Crystal; Space group; Case; measured; Functional; Work function [eV]
palladium diselenide(001) slab; No. 205; film 12.5 angstroms in thickness; PdSe2 (puckered pentagonal layered, Pbca): work function 4.88 eV (film, 20 layers, Kelvin probe force microscopy); PBEsol; 4.89
Au3CuIn2; -; thin film exposing the (110) face, approximately 8 Å thick; -; LDA; 4.81
Hf3SSe2Te3; -; neutral Se antisite on the Te site (site 3 of 3) in a sheet, calculated in a cell of 27 atoms; -; PBE; 4.75
SrCu2Ga(11-20) slab; No. 166; film 4.2 angstroms in thickness; -; PBE+D3(BJ); 3.24
hcp cobalt(10-10) slab; No. 194; film 10.8 angstroms in thickness; Co (P63/mmc): work function 4.97 eV (measured in UHV); PBEsol; 3.85
ZrTiNbN3(11-20) slab; No. 156; film 4.6 angstroms in thickness; -; r2SCAN; 3.27
CoNiSi4; -; (100) film, about 8 Å thick ({110} on the underlying cubic axes); -; LDA; 5.16
Ti2HfCN2(110) slab; No. 139; film 8.8 angstroms in thickness; -; r2SCAN; 2.90